First-principles data

VCo2Zn [Fm-3m]; DFT (r2SCAN); maximum local magnetic moment: 1.35 μ_B; net magnetization: 0.00 T; magnitude of the spin polarization at the Fermi level: 0.0 %; magnetic energy difference ΔE = E_other − EFM (lowest-energy other order): -86.8 meV per magnetic atom
NFO [R3m]; r2SCAN+U; maximum local magnetic moment: 3.96 μ_B; net magnetization: 0.79 T; magnetic energy difference ΔE = E_other − EFM (lowest-energy other order): -130.8 meV per magnetic atom [experimental value: NiFe2O4 (Fd-3m): ordered moment 4.73 μB (for Fe, octahedral site, neutron diffraction); NiFe2O4 (spinel, Fd-3m): saturation magnetisation 0.34 T (293 K)]
MnPd2Be [P4/mmm]; DFT (r2SCAN); maximum local magnetic moment: 4.08 μ_B; net magnetization: 0.00 T; magnitude of the spin polarization at the Fermi level: 0.0 %; magnetic energy difference ΔE = E_other − EFM (lowest-energy other order): -239 meV per magnetic atom
Zn2FeO3 [Cmc2_1]; r2SCAN+U; maximum local magnetic moment: 3.26 μ_B; net magnetization: 0.00 T; magnetic energy difference ΔE = E_other − EFM (lowest-energy other order): -75 meV per magnetic atom
sodium ferrite [Pna2_1]; r2SCAN+U; maximum local magnetic moment: 3.70 μ_B; net magnetization: 0.00 T; magnetic energy difference ΔE = E_other − EFM (lowest-energy other order): -281.6 meV per magnetic atom [experimental value: ordered moment 4.2 μB (β, for Fe, 290 K); NaFeO2 (R-3m): saturation moment per atom 1.25 μB (in a saturating field, pulsed-field magnetization to 25 T)]
La3Os2O10 [C2/m]; DFT (r2SCAN) (remark: the magnetic order is undecided); maximum local magnetic moment: 0.65 μ_B; net magnetization: 0.06 T
LaYMn4 [F-43m]; DFT (r2SCAN); maximum local magnetic moment: 4.00 μ_B; net magnetization: 0.00 T; magnitude of the spin polarization at the Fermi level: 0.0 %; magnetic energy difference ΔE = E_other − EFM (lowest-energy other order): -209 meV per magnetic atom
K2Cu2TeO6 [C2/m]; DFT (r2SCAN); maximum local magnetic moment: 0.65 μ_B; net magnetization: 0.00 T; magnetic energy difference ΔE = E_other − EFM (lowest-energy other order): -15 meV per magnetic atom
FeCrO3 [R3c]; r2SCAN+U; maximum local magnetic moment: 3.89 μ_B; net magnetization: 0.00 T; magnetic energy difference ΔE = E_other − EFM (lowest-energy other order): -140.2 meV per magnetic atom
Ni2In-type dicobalt germanide; DFT (r2SCAN); maximum local magnetic moment: 1.57 μ_B; net magnetization: 0.00 T; magnitude of the spin polarization at the Fermi level: 0.0 %; magnetic energy difference ΔE = E_other − EFM (lowest-energy other order): -40 meV per magnetic atom
Ni2Mn3F10 [C2/m]; r2SCAN+U; maximum local magnetic moment: 4.26 μ_B; net magnetization: 0.71 T; magnetic energy difference ΔE = E_other − EFM (lowest-energy other order): -30.5 meV per magnetic atom
GeV5O12 [Cmmm]; DFT (r2SCAN); maximum local magnetic moment: 0.84 μ_B; net magnetization: 0.00 T; magnetic energy difference ΔE = E_other − EFM (lowest-energy other order): -6 meV per magnetic atom
EuZnSiS4 [Ama2]; DFT-PBE; maximum local magnetic moment: 6.84 μ_B; net magnetization: 0.51 T; magnetic energy difference ΔE = E_other − EFM (lowest-energy other order): 0.0 meV per magnetic atom
V2ReO6 [C2/m]; DFT (r2SCAN); maximum local magnetic moment: 1.29 μ_B; net magnetization: 0.63 T; magnitude of the spin polarization at the Fermi level: 100 %; magnetic energy difference ΔE = E_other − EFM (lowest-energy other order): 47 meV per magnetic atom
MnGeTe3 [R-3]; DFT (r2SCAN); maximum local magnetic moment: 4.18 μ_B; net magnetization: 0.31 T; magnitude of the spin polarization at the Fermi level: 100 %; magnetic energy difference ΔE = E_other − EFM (lowest-energy other order): 37 meV per magnetic atom
CsCoO2 [I4_1/amd]; r2SCAN+U; maximum local magnetic moment: 2.70 μ_B; net magnetization: 0.00 T; magnetic energy difference ΔE = E_other − EFM (lowest-energy other order): -381 meV per magnetic atom [experimental value: CsCoO2 (Cmce): ordered moment 2.628 μB (for Co, 300 K, neutron powder diffraction)]
Gd6AuBi2 [P-62m]; DFT (r2SCAN); maximum local magnetic moment: 7.54 μ_B; net magnetization: 2.10 T; magnitude of the spin polarization at the Fermi level: 47 %; magnetic energy difference ΔE = E_other − EFM (lowest-energy other order): 86 meV per magnetic atom
NaMn4HTe4 [I-4]; DFT (r2SCAN); maximum local magnetic moment: 3.92 μ_B; net magnetization: 0.00 T; magnetic energy difference ΔE = E_other − EFM (lowest-energy other order): -179.7 meV per magnetic atom
NiWN2 [P63/mmc]; DFT (r2SCAN); maximum local magnetic moment: 1.51 μ_B; net magnetization: 0.00 T; magnitude of the spin polarization at the Fermi level: 0.0 %; magnetic energy difference ΔE = E_other − EFM (lowest-energy other order): -32 meV per magnetic atom
CsRbSc2Br6 [P-6m2]; r2SCAN+rVV10; maximum local magnetic moment: 0.34 μ_B; net magnetization: 0.00 T; magnitude of the spin polarization at the Fermi level: 0.0 %; magnetic energy difference ΔE = E_other − EFM (lowest-energy other order): -5 meV per magnetic atom
Na3Mn2Sb3O12 [P1]; r2SCAN+U; maximum local magnetic moment: 4.26 μ_B; net magnetization: 0.00 T; magnetic energy difference ΔE = E_other − EFM (lowest-energy other order): -3 meV per magnetic atom
RaOs2O6 [Cmcm]; DFT (r2SCAN); maximum local magnetic moment: 0.89 μ_B; net magnetization: 0.00 T; magnetic energy difference ΔE = E_other − EFM (lowest-energy other order): -147.6 meV per magnetic atom
BaNi2O6 [P-31m]; r2SCAN+U; maximum local magnetic moment: 0.29 μ_B; net magnetization: 0.20 T; magnitude of the spin polarization at the Fermi level: 100 %; magnetic energy difference ΔE = E_other − EFM (lowest-energy other order): 4 meV per magnetic atom
Ni4O5 [I4/m]; DFT (r2SCAN); maximum local magnetic moment: 1.27 μ_B; net magnetization: 0.00 T; magnitude of the spin polarization at the Fermi level: 0.0 %; magnetic energy difference ΔE = E_other − EFM (lowest-energy other order): -54.7 meV per magnetic atom
FeSnF5 [P21]; DFT-PBE; maximum local magnetic moment: 3.79 μ_B; net magnetization: 0.00 T; magnetic energy difference ΔE = E_other − EFM (lowest-energy other order): -160 meV per magnetic atom
MgMnP2O7 [C2]; DFT (r2SCAN); maximum local magnetic moment: 4.21 μ_B; net magnetization: 0.00 T; magnetic energy difference ΔE = E_other − EFM (lowest-energy other order): -2 meV per magnetic atom
FeB2O3F2 [Cm]; r2SCAN+U; maximum local magnetic moment: 3.45 μ_B; net magnetization: 0.00 T; magnetic energy difference ΔE = E_other − EFM (lowest-energy other order): -1 meV per magnetic atom
NaFe2O4 [P2/m]; r2SCAN+U; maximum local magnetic moment: 4.00 μ_B; net magnetization: 1.00 T
Cr4NiB4H [Imm2]; DFT (r2SCAN); maximum local magnetic moment: 1.48 μ_B; net magnetization: 0.00 T; magnitude of the spin polarization at the Fermi level: 0.0 %; magnetic energy difference ΔE = E_other − EFM (lowest-energy other order): -85.2 meV per magnetic atom
NiVO4 [C2/c]; DFT (r2SCAN); maximum local magnetic moment: 0.89 μ_B; net magnetization: 0.00 T; magnetic energy difference ΔE = E_other − EFM (lowest-energy other order): -2 meV per magnetic atom
Li4MnCu4P [P4/n]; DFT (r2SCAN); maximum local magnetic moment: 3.97 μ_B; net magnetization: 0.38 T; magnitude of the spin polarization at the Fermi level: 24 %; magnetic energy difference ΔE = E_other − EFM (lowest-energy other order): 14 meV per magnetic atom
Co3Ni2Be4P [Cmmm]; DFT (r2SCAN); maximum local magnetic moment: 0.45 μ_B; net magnetization: 0.00 T; magnitude of the spin polarization at the Fermi level: 0.0 %; magnetic energy difference ΔE = E_other − EFM (lowest-energy other order): -5 meV per magnetic atom